DFT results

crystal; symmetry; case; method; remark; result; experimental value
Mg6MnO8; Fm-3m; -; DFT (PBEsol); doubtful; electron band mass 2.98 m_0; -
CdMgO2; Cmc21; -; GLLB-SC; -; computed E_g (direct) 2.225 eV; -
Y2PdAg; Fm-3m; -; r2SCAN meta-GGA; -; bulk modulus B 84 GPa; -
Ba2SrY3Ag3In3; Imm2; -; r2SCAN meta-GGA; -; "a-axis length 5.545 Å; b-axis lattice constant 16.63 Å; lattice parameter c 7.721 Å; mass density 6.049 g/cm^3; mean nearest-neighbour (NN) spacing 3.291 Å"; -
Sr3NiO; Pm-3m; -; r2SCAN+rVV10; -; E_f -0.99 eV atom⁻¹; -
SrPd2AsP3; Imm2; +0.8% biaxial strain in the (010) plane; r2SCAN meta-GGA; -; "N(E) within ~0.2 eV of E_F 0.184 states/eV per atom; strain energy per atom 1.474 meV atom⁻¹; mean in-plane stress (negative in compression) 1.361 GPa"; -
Pd2AuIn4; C2/m; -; SevenNet-l3i5 (machine-learned potential); -; "G_H 11.98 GPa; E_Hill 34.08 GPa; Hill-averaged Poisson ratio 0.422; speed of sound (longitudinal, polycrystalline) 3.111 km s⁻¹; v_t (polycrystal) 1.143 km s⁻¹; θ_D from the mean sound velocity 136.9 K"; -
In6WO12; R-3; +1.2% uniaxial strain along [0001]; DFT (PBEsol); -; volume per atom 12.4 Å³/atom; unstrained In6WO12 (R-3): volume 12.19 Å³/atom (diffraction)